CsCl-type RuSi (Pm-3m), Pb substituting for Ru, 25% Pb
functional: hybrid DFT (HSE06)
electronic density of states near the Fermi level (within about 0.4 eV): 0.228 states/eV per atom

Au3In2Sn, (010)-oriented slab, around 8 Å in thickness, indices relative to the ordered structure's axes, outermost In exchanged for Ag
functional: DFT-PBEsol
nearest-neighbor distance averaged over all atoms: 2.734 Å
vertical distance between the top and bottom atoms: 6.589 Å
separation between a replacement atom and the closest atom in the rest of the thin film: 2.709 Å

tetragonal NiFe (P4/nmm), (1 0 0) slab, 4.9 Å thin film
functional: DFT (r2SCAN)
remark: doubtful: it includes the strain energy of another functional's geometry
γ_surf: 2.56 J/m2

monoclinic TaMo10 (C2/m)
functional: DFT-PBEsol
electronic density of states near the Fermi level (within about 0.4 eV): 0.594 states/eV per atom
G_VRH: 125.8 GPa
Hill Young's modulus EH: 327.7 GPa
ν_VRH: 0.302
isotropic aggregate VP: 6.320 km s⁻¹
isotropic aggregate VS: 3.367 km s⁻¹

orthorhombic V4Co2Ni3 (Fmm2)
functional: DFT (r2SCAN)
electronic density of states near the Fermi level (within about 0.4 eV): 1.190 states/eV per atom
energy relative to the composition-weighted average of V4Co5 and V4Ni5 in their I4/mmm forms: 22.09 meV atom⁻¹

orthorhombic CuAgSn8 (C222)
functional: hybrid DFT (HSE06)
electronic density of states near the Fermi level (within about 0.4 eV): 0.391 states/eV per atom
frequency of the highest optical mode at Γ in the computed cell: 148.7 cm^-1
energy relative to the composition-weighted average of AgSn4 and CuSn4 in their Ccce forms: 1.264 meV atom⁻¹

trigonal BaMg2P2O8 (P-3)
functional: DFT-PBEsol
G_VRH: 24.72 GPa
Hill Young's modulus EH: 66.68 GPa
elastic stiffness coefficient c11: 113.5 GPa
elastic stiffness coefficient c12: 57.60 GPa
elastic stiffness coefficient c13: 54.41 GPa
elastic stiffness coefficient c33: 103.3 GPa

In8N3As5 (I-4m2), Ge substituting for As (site 1 of 2), 1 in 10
functional: DFT (r2SCAN)
electronic density of states near the Fermi level (within about 0.4 eV): 0.184 states/eV per atom

L10 CoPt (P4/mmm)
functional: DFT (r2SCAN)
electronic density of states near the Fermi level (within about 0.4 eV): 0.831 states/eV per atom
spin polarization around the Fermi energy: -64.24 %
highest spin moment of any atom: 2.170 μB
measured: ordered moment 1.7 μB (for Co, on a powder)

KLi2LuSb2 (P-3m1)
functional: DFT-PBEsol
ΔHf: -0.73 eV atom⁻¹

Co3Pt4Ni (I4/mmm), neutral Ni-on-Co antisite (next to 4 Ni and 8 Pt), 32-atom cell, from the pure elements
functional: DFT (r2SCAN)
defect formation energy: 0.05 eV

tetragonal Mg2Sc2Co (I4/mmm), (1 0 1) slab, 12.3 Å thin film
functional: DFT (r2SCAN)
γ_surf: 1.45 J/m2

NbFe2Te3 (P21/m), sheet, 2 layers
functional: hybrid DFT (HSE06)
computed VBM–CBM gap: 0.00 eV

orthorhombic Sr3VN3 (Cmcm), neutral vanadium vacancy (Vac_V), 28-atom host supercell
functional: GAM
total spin magnetic moment of the cell: 3 μB
highest spin moment of any atom: 0.740 μB

Y8PSe4S3 (R-3m), neutral Y vacancy (next to 3 S and 3 Se), 32-atom cell, from the pure elements
functional: DFT (r2SCAN)
defect formation energy: 1.08 eV

orthorhombic Cs2NiPo2 (Immm)
functional: DFT (r2SCAN)
effective mass of electrons: 0.66 m0

NbAg (Pm-3m)
functional: RPA@r2SCAN
mixing energy relative to Nb and Ag in the Im-3m structure: 490.7 meV atom⁻¹

tetragonal ZrV2Ga4 (I4/mmm), (1 0 1) slab, 8.0 Å thin film
functional: r2SCAN+D3(BJ)-ATM
electronic density of states near the Fermi level (within about 0.2 eV): 0.739 states/eV per atom

CrNiF6 (R-3), Cl substituting for F, 1 in 24
functional: hybrid DFT (HSE06)
computed energy gap between occupied and unoccupied states: 2.106 eV
total spin magnetic moment of the cell: 0.000 μB
highest spin moment of any atom: 1.817 μB

monoclinic InGaAl2P2Sb2 (Cm)
functional: PET-OMat-S+D3(BJ) (machine-learned potential)
volume per atom: 25.6 Å³ per atom

α-silver aluminum oxide
functional: hybrid DFT (HSE06)
computed max. energy gap near EF: 2.848 eV
computed energy gap between occupied and unoccupied states: 2.848 eV
measured: band gap 3.2 eV (3-layer polytype, powder, diffuse reflectance)

tetragonal CaFeNiAs2 (I-4m2), (1 0 0) slab, 6.0 Å thin film
functional: hybrid DFT (HSE06)
remark: not the ground state; doubtful
work function: 3.90 eV

tetragonal YPdAuAg (I-4m2), neutral yttrium antisite on the silver site (YAg), 32-atom host supercell
functional: DFT-PBEsol
electronic density of states near the Fermi level (within about 0.4 eV): 0.455 states/eV per atom

tetragonal MnCoZn2 (I4/mmm), (1 0 0) slab, 7.3 Å thin film
functional: DFT-PBEsol
net magnetization: 1.12 μB/atom